First-principles data

We ran DFT-r2SCAN on ruthenium cobalt nickel silicide (RuCoNiSi$_6$) (I4mm) (at 4.5 GPa) and found that its volume per atom is 13.1 Å3/atom.

In the lab, AlN (P63mc) shows a static permittivity of 8.8 (298 K). When layered hexagonal AlN (P6$_3$/mmc) is calculated with DFT-PBEsol, the static dielectric constant κ is 19.2.

When rubidium lanthanum tin oxide (RbLaSn$_2$O$_6$) (P4/mmm) is calculated with DFT-PBEsol, the arithmetic mean of the Voigt and Reuss shear moduli is 90.82 GPa, the modulus of elasticity (Hill average) is 228.0 GPa, the elastic modulus C$_{11}$ is 285.5 GPa, the elastic modulus C$_{12}$ is 81.74 GPa and the elastic modulus C$_{13}$ is 90.54 GPa.

Measurements on CaF2 (fluorite, Fm-3m) find a highest zone-centre phonon of 323 cm⁻¹ (single crystal, 300 K, Raman spectroscopy). We ran vdW-DF on calcium fluoride (CaF$_2$) (Pnma) (remark: without LO-TO splitting) and found that its top zone-centre optical mode is 411 cm-1.

We ran PBE+D3(BJ) on CuGaSSe (P$\bar{6}$m2) and found that its formation energy per atom is -0.22 eV/atom.

When In$_3$Ga$_2$AsN$_6$ (P3m1) is calculated with PET-OMAD-S (machine-learned potential), the arithmetic mean of the Voigt and Reuss shear moduli is 45.64 GPa, the modulus of elasticity (Hill average) is 123.2 GPa, the elastic modulus C$_{11}$ is 200.2 GPa, the elastic modulus C$_{12}$ is 131.3 GPa, the elastic modulus C$_{13}$ is 84.72 GPa and the elastic modulus C$_{33}$ is 225.6 GPa.

We ran DFT-PBE on Ba2TiPbO6 (Amm2) and found that its volume per atom is 15.1 Å3/atom.

When SiGe7 (P-43m) (-1.5% biaxial strain in the (001) plane) is calculated with B3PW91 (remark: doubtful: the step to a band edge, which was taken from another method's bands, may not hold here), the calculated smallest direct gap is 1.157 eV.

We ran DFT-PBE on tantalum niobium nitride (TaNb$_3$N$_4$) (Pm) and found that its volume per atom is 13.1 Å3/atom.

When a two-dimensional crystal of chromium selenide (CrSe$_2$) (+2% uniaxial strain in its plane, at right angles to a shortest lattice vector) is calculated with DFT-PBE, the vacuum work function is 5.56 eV.

When calcium zinc antimonide (CaZn$_2$Sb$_2$) (P$\bar{3}$m1) is calculated with DFT-PBEsol, the DOS near E$_F$ (about ±0.2 eV) is 0.028 states/eV per atom.

When Na2Pt (P63/mmc) (+1.5% biaxial strain in the (10-10) plane) is calculated with DFT-HSE06 (remark: doubtful: the step to a band edge, which was taken from another method's bands, may not hold here), the calculated band-gap energy is 0.00 eV.

We ran SCAN on CaNbAsO₆ (P312, #149) and found that its calculated smallest direct gap is 2.901 eV.

When HfTi$_2$N$_2$O (I4mm) is calculated with DFT-PBEsol, the compression modulus is 260 GPa.

We ran DFT-r2SCAN on SrZrNi4P4 (C2/m) (-1% biaxial strain in the (100) plane) and found that its DOS near E$_F$ (about ±0.2 eV) is 0.301 states/eV per atom.

We ran DFT-PBE on a sheet of Zr3S5Te and found that its ionization potential (IP) is 5.91 eV.

When zirconium tantalum molybdenum silicide (Zr$_2$TaMoSi$_4$) (Pmm2) (on the lattice of Ti2TaMoSi4) is calculated with DFT-PBEsol, the DOS near E$_F$ (about ±0.2 eV) is 0.427 states/eV per atom.

We ran PBE0@PBE on cubic perovskite SrZrO$_3$ (at 5 GPa) and found that its calculated band-gap energy is 5.95 eV.

When scandium indium oxide (ScInO$_3$) (R$\bar{3}$) is calculated with DFT-PBEsol, the calculated band-gap energy is 3.20 eV.

When titanium tungsten silicide (TiWSi$_4$) (Amm2) (+1.6% biaxial strain in the (001) plane) is calculated with DFT-PBE, the distance from Ti to its farthest first-shell neighbor is 2.710 Å and the strain along the (001) plane normal is -1.126 %.

We ran DFT-r2SCAN on thallium gallium aluminum phosphide (TlGa$_3$AlP$_5$) (R3m) and found that its formation energy per atom is -0.39 eV/atom.

When thallium tantalum oxide (TlTaO$_4$) (Cmc2$_1$) is calculated with DFT-PBE, the formation energy per atom is -1.91 eV/atom.

In experiments on Pb0.5Sr0.5TiO3 (alloy), the optical gap is 3.55 eV (film). When lead strontium titanium oxide (PbSrTi$_2$O$_6$) (P4mm) (+1.5% uniaxial strain along [110]) is calculated with WC, the calculated band-gap energy is 1.84 eV.

We ran DFT-PBEsol on strontium hafnium tantalum oxide (SrHfTa$_2$O$_8$) (Cm) (+1.5% biaxial strain in the (001) plane, other dimensions held) and found that its calculated smallest direct gap is 3.426 eV.

When Sn$_2$Zn$_2$Se$_3$Te (P4/mmm) is calculated with DFT (LDA), the formation energy per atom is -0.27 eV/atom.

When NbPb$_2$CGe$_2$ (P3m1) is calculated with DFT-PBEsol, the volume per atom is 21.9 Å3/atom.

When the Co-Pt-Ni-Al compound Co$_4$PtNi$_2$Al (R$\bar{3}$m) is calculated with PET-OMat-S (machine-learned potential), the volume per atom is 11.8 Å3/atom.

We ran rev-vdW-DF2 on zinc tin copper oxide (ZnSnCu$_2$O$_4$) (I4mm) and found that its formation energy per atom is -0.91 eV/atom.

When ZrSiO$_4$ (P2/c) (at 6 GPa) is calculated with PBE0@PBE, the calculated smallest direct gap is 6.574 eV.

When D022 VPd$_3$ (I4/mmm) is calculated with DFT-PBE (remark: not the ground state), the intraband plasma frequency ω$_p$ (E ∥ c) is 3.517 eV, the directionally averaged resistivity–mean free path product is 11.10 10⁻¹⁶ Ω m², the ρλ perpendicular to the c-axis is 9.487 10⁻¹⁶ Ω m² and the c-axis resistivity scaling figure of merit (ρ$_{0λ}$) is 16.81 10⁻¹⁶ Ω m².

When Al$_2$AsSb (R3m) is calculated with PBE+D3, the calculated smallest direct gap is 0.459 eV.

We ran PET-OMat-S (machine-learned potential) on Mg$_2$AsF (R$\bar{3}$m) (at 10 GPa) and found that its volume per atom is 14.7 Å3/atom.